First-principles data

Task: estimate the LAK result for AgAlO2 in P3m1 (remark: doubtful: it includes the strain energy of another functional's geometry).
Answer: ΔEf -1.83 eV atom⁻¹

Task: estimate the PET-OMAD-S+D3(BJ) (machine-learned potential) result for orthorhombic CdHg2Zn2Te5 in Imm2 (+2.25% uniaxial strain along [100]).
Answer: E_strained − E_unstrained 1.979 meV per atom and uniaxial stress σ (positive in tension) 0.934 GPa

Q: What does DFT-LDA give for rhombohedral SnCd4SeTe4 in R3m?
A: The ΔEf is -0.30 eV atom⁻¹.

Q: What does DFT (PBEsol) give for cubic Rb2PbCl6 in Fm-3m (remark: without LO-TO splitting)?
A: The top zone-centre optical mode is 271 cm-1.

Task: estimate the DFT (PBEsol) result for monoclinic Ge3Si3N8 in Pm (+0.75% biaxial strain in the (001) plane).
Answer: directionally averaged hole effective mass (harmonic mean) 1.211 m_0, E_strained − E_unstrained 1.527 meV per atom and average of the two in-plane principal stresses (tension taken as positive) 2.951 GPa

Q: What does MACE-MPA-0 (machine-learned potential) give for rhombohedral GaAlAsSb in R3m?
A: The ΔEf is -0.24 eV atom⁻¹.

Q: What does AM05 give for Hg3Zn5S8 in P3m1 (+3% biaxial strain in the (0001) plane)?
A: The volume per atom is 22.7 A^3/atom.

Q: What does HSE06 hybrid DFT give for monoclinic ZrTi3O8 in Pm?
A: The calculated electronic band gap is 4.50 eV.

Q: What does DFT (PBEsol) give for tetragonal ZrNb2CN2 in I4/mmm (-1.5% biaxial strain in the (110) plane)?
A: The strain perpendicular to the (110) plane is 0.570 %.

Q: What does PET-MAD-S 1.6 (machine-learned potential) give for monoclinic Hf2CuAl3 in Cm (-1% biaxial strain in the (001) plane)?
A: The E_strained − E_unstrained is 2.749 meV per atom and the average of the two in-plane principal stresses (tension taken as positive) is -2.702 GPa.

Q: What does vdW-DF2 give for W2CrO9 in Cmmm (on the lattice of W2MoO9)?
A: The calculated electronic band gap is 0.00 eV.

Q: What does DFT (PBEsol) give for cubic ZrSi in F-43m (at 12 GPa) (remark: without LO-TO splitting)?
A: The top zone-centre optical mode is 372 cm-1.

Q: What does r²SCAN+D3(BJ) give for monoclinic Mo4S3Se4Te in Cm (+1.6% uniaxial strain along [010], other dimensions held)?
A: The mean nearest-neighbour distance is 2.472 Å, the shortest Se–X distance (X in the first shell) is 2.514 Å and the maximum distance from Se to its first-shell neighbors is 2.539 Å.

Q: What does DFT (PBEsol) give for monoclinic MgGeO3 in Cm (+1% uniaxial strain along [100])?
A: The calculated electronic band gap is 0.28 eV.
When unstrained MgGeO3 (Pbca) is measured, the optical gap is 5.68 eV (polycrystal, 295 K, diffuse reflectance).

Q: What does MACE-MPA-0 (machine-learned potential) give for orthorhombic NbPS in Immm (+1% uniaxial strain along [100])?
A: The volume per atom is 16.4 A^3/atom.
Experiment gives unstrained NbPS (Immm) a volume of 16.08 Å³/atom (diffraction).

Q: What does PET-OMat-S (machine-learned potential) give for hexagonal TaC in P6_3mc?
A: The volume per atom is 14.1 A^3/atom.
When TaC (Fm-3m) is measured, the volume is 11.04 Å³/atom (diffraction).